Calculated properties

crystal; symmetry; system; functional; result; lab value
trigonal Hf4SnS4Se6; P3m1; uniaxially strained by +3% along [1-100]; r2SCAN+rVV10; "unit-cell edge length a 3.793 Å; c lattice constant 30.27 Å; mass density 6.431 g/cm3; average nearest-neighbor distance ⟨d_NN⟩ 2.616 Å; shortest center-to-vertex distance in the Hf coordination polyhedron 2.547 Å; longest Hf–X distance (X = first-shell neighbor) 2.703 Å"; -
Cr5Ge3C; P63/mcm; -3.6% uniaxial strain along [0001]; PBEsol; "unit-cell edge length a 7.065 Å; c lattice constant 4.731 Å; mass density 7.956 g/cm3; average nearest-neighbor distance ⟨d_NN⟩ 2.223 Å; shortest center-to-vertex distance in the C coordination polyhedron 1.976 Å; longest C–X distance (X = first-shell neighbor) 1.976 Å"; -
β-tetrathiafulvalene (C6H4S4); -; pressure: 3 GPa; HSE06+D3; "unit-cell edge length a 7.368 Å; unit-cell parameter b 8.106 Å; c lattice constant 12.16 Å; mass density 1.957 g/cm3; average nearest-neighbor distance ⟨d_NN⟩ 1.301 Å; shortest center-to-vertex distance in the S coordination polyhedron 1.719 Å"; C6H4S4 (P-1): a = 8.31, b = 12.78, c = 7.958 Å (100 K, X-ray diffraction, on the paper's own axes)
tetragonal LaBiS; P4/nmm; under biaxial strain of -2.4% in the (001) plane; r2SCAN; "unit-cell edge length a 4.194 Å; c lattice constant 9.234 Å; mass density 7.768 g/cm3; average nearest-neighbor distance ⟨d_NN⟩ 2.927 Å; shortest center-to-vertex distance in the Bi coordination polyhedron 2.966 Å; longest Bi–X distance (X = first-shell neighbor) 2.966 Å"; -
triclinic MoWCoNi2Si4; P1; -; r2SCAN; "unit-cell edge length a 3.684 Å; unit-cell parameter b 5.582 Å; c lattice constant 6.938 Å; mass density 7.549 g/cm3; average nearest-neighbor distance ⟨d_NN⟩ 2.331 Å"; -
tetragonal CrAu2; I4/mmm; uniaxially strained by -1.2% along [001]; PBEsol; "unit-cell edge length a 3.410 Å; c lattice constant 8.336 Å; mass density 15.28 g/cm3; average nearest-neighbor distance ⟨d_NN⟩ 2.751 Å; shortest center-to-vertex distance in the Au coordination polyhedron 2.739 Å; longest Au–X distance (X = first-shell neighbor) 2.803 Å"; -
Mg2C3; Pnnm; at 3 GPa; HSE06; "unit-cell edge length a 5.234 Å; unit-cell parameter b 6.328 Å; c lattice constant 3.668 Å; mass density 2.314 g/cm3; average nearest-neighbor distance ⟨d_NN⟩ 1.658 Å; shortest center-to-vertex distance in the C coordination polyhedron 1.317 Å"; "Mg2C3 (Pnnm): a = 5.279 Å (powder X-ray diffraction, on the paper's own axes); Mg2C3 (Pnnm) at ambient pressure: density = 2.21 g/cm³ (X-ray density)"
C14 TaCo2; -; -; r2SCAN; "unit-cell edge length a 4.711 Å; c lattice constant 7.706 Å; mass density 13.40 g/cm3; average nearest-neighbor distance ⟨d_NN⟩ 2.482 Å; shortest center-to-vertex distance in the Co coordination polyhedron 2.346 Å; longest Co–X distance (X = first-shell neighbor) 2.365 Å"; "a = 4.838, c = 7.835 Å (C14); TaCo2 (α, MgZn2 type, P63/mmc): density = 12.73 g/cm³ (X-ray density, X-ray diffraction)"
orthorhombic Ti3Rh; Cmcm; -; r2SCAN; "unit-cell edge length a 6.383 Å; unit-cell parameter b 8.894 Å; c lattice constant 4.399 Å; mass density 6.556 g/cm3; average nearest-neighbor distance ⟨d_NN⟩ 2.633 Å"; -
SiCP2; Pmn21; -; r2SCAN; "unit-cell edge length a 3.236 Å; unit-cell parameter b 5.506 Å; c lattice constant 6.658 Å; mass density 2.857 g/cm3; average nearest-neighbor distance ⟨d_NN⟩ 1.896 Å"; -
triclinic W2Mo8AlNi; P-1; -; r2SCAN; "unit-cell edge length a 5.130 Å; unit-cell parameter b 6.310 Å; c lattice constant 6.803 Å; mass density 11.08 g/cm3; average nearest-neighbor distance ⟨d_NN⟩ 2.670 Å"; -
ScSiTe3; P-31m; -; HSE06+D3; "unit-cell edge length a 6.992 Å; c lattice constant 7.299 Å; mass density 4.899 g/cm3; average nearest-neighbor distance ⟨d_NN⟩ 2.551 Å"; -
monoclinic C26H16O2; P2_1/c; pressure: 1 GPa; HSE06+D3; "unit-cell edge length a 17.34 Å; unit-cell parameter b 7.198 Å; c lattice constant 6.536 Å; mass density 1.486 g/cm3; average nearest-neighbor distance ⟨d_NN⟩ 1.162 Å; shortest center-to-vertex distance in the H coordination polyhedron 1.076 Å"; C26H16O2 (P21/c): a = 17.914, b = 7.661, c = 6.658 Å (single crystal, 296 K, single-crystal X-ray diffraction, on the paper's own axes)
rhombohedral ordered Sn0.375Ge0.375Si0.25; R3m; -; r2SCAN; "unit-cell edge length a 4.197 Å; c lattice constant 41.70 Å; mass density 4.936 g/cm3; average nearest-neighbor distance ⟨d_NN⟩ 2.553 Å"; -
rhombohedral Ba2LaSbO6; R-3; under biaxial strain of -0.5% in the (0001) plane; PBEsol; "unit-cell edge length a 6.084 Å; c lattice constant 14.81 Å; mass density 6.626 g/cm3; average nearest-neighbor distance ⟨d_NN⟩ 2.181 Å; shortest center-to-vertex distance in the O coordination polyhedron 2.005 Å; longest O–X distance (X = first-shell neighbor) 2.005 Å"; -
monoclinic PtGe6S2Se5; C2/m; pressure: 2 GPa; PBEsol; "unit-cell edge length a 12.71 Å; unit-cell parameter b 3.794 Å; c lattice constant 11.68 Å; mass density 6.506 g/cm3; average nearest-neighbor distance ⟨d_NN⟩ 2.560 Å; shortest center-to-vertex distance in the Ge coordination polyhedron 2.553 Å"; -
tetragonal CaAgZnSi2; I-4m2; -; r2SCAN; "unit-cell edge length a 4.190 Å; c lattice constant 10.48 Å; mass density 4.865 g/cm3; average nearest-neighbor distance ⟨d_NN⟩ 2.583 Å"; -
TiCo4Al3; P4/mmm; -2.4% biaxial strain in the (110) plane; r2SCAN; "unit-cell edge length a 5.630 Å; c lattice constant 2.852 Å; mass density 6.703 g/cm3; average nearest-neighbor distance ⟨d_NN⟩ 2.415 Å; shortest center-to-vertex distance in the Co coordination polyhedron 2.415 Å; longest Co–X distance (X = first-shell neighbor) 2.487 Å"; -
rhombohedral Sb4Te3; R-3m; -; r2SCAN; "unit-cell edge length a 4.316 Å; c lattice constant 43.40 Å; mass density 6.190 g/cm3; average nearest-neighbor distance ⟨d_NN⟩ 3.009 Å; shortest center-to-vertex distance in the Sb coordination polyhedron 2.922 Å; longest Sb–X distance (X = first-shell neighbor) 3.182 Å"; a = 4.26, c = 41.55 Å (laitakarite type)
orthorhombic ordered Ga0.2Al0.8As0.8Sb0.2; Imm2; under biaxial strain of -0.75% in the (001) plane; HSE06; "unit-cell edge length a 4.053 Å; unit-cell parameter b 4.054 Å; c lattice constant 29.00 Å; mass density 4.175 g/cm3; average nearest-neighbor distance ⟨d_NN⟩ 2.479 Å; shortest center-to-vertex distance in the As coordination polyhedron 2.463 Å"; -
Cr3Si-type V3Pt; -; pressure: 3 GPa; r2SCAN; "unit-cell edge length a 4.768 Å; mass density 10.66 g/cm3; average nearest-neighbor distance ⟨d_NN⟩ 2.454 Å; shortest center-to-vertex distance in the Pt coordination polyhedron 2.666 Å; longest Pt–X distance (X = first-shell neighbor) 2.666 Å; volume change -1.235 %"; V3Pt (Pm-3n) at ambient pressure: a = 4.817 Å (X-ray powder diffraction)
rhombohedral K2NaYCl6; R-3; under biaxial strain of +3% in the (0001) plane; HSE06; "unit-cell edge length a 7.742 Å; c lattice constant 17.73 Å; mass density 2.181 g/cm3; average nearest-neighbor distance ⟨d_NN⟩ 2.782 Å; shortest center-to-vertex distance in the Na coordination polyhedron 2.885 Å; longest Na–X distance (X = first-shell neighbor) 2.885 Å"; -
rhombohedral PtAu2AgIn2; R3m; pressure: 1.5 GPa; r2SCAN; "unit-cell edge length a 4.141 Å; c lattice constant 25.37 Å; mass density 12.25 g/cm3; average nearest-neighbor distance ⟨d_NN⟩ 2.738 Å; shortest center-to-vertex distance in the Au coordination polyhedron 2.715 Å; longest Au–X distance (X = first-shell neighbor) 2.918 Å"; -
trigonal ordered Ta0.5Nb0.5S2; P-3m1; under biaxial strain of +1% in the (0001) plane; r2SCAN+D3(BJ); "unit-cell edge length a 3.359 Å; c lattice constant 23.99 Å; mass density 5.698 g/cm3; average nearest-neighbor distance ⟨d_NN⟩ 2.477 Å; shortest center-to-vertex distance in the Ta coordination polyhedron 2.476 Å; longest Ta–X distance (X = first-shell neighbor) 2.477 Å"; -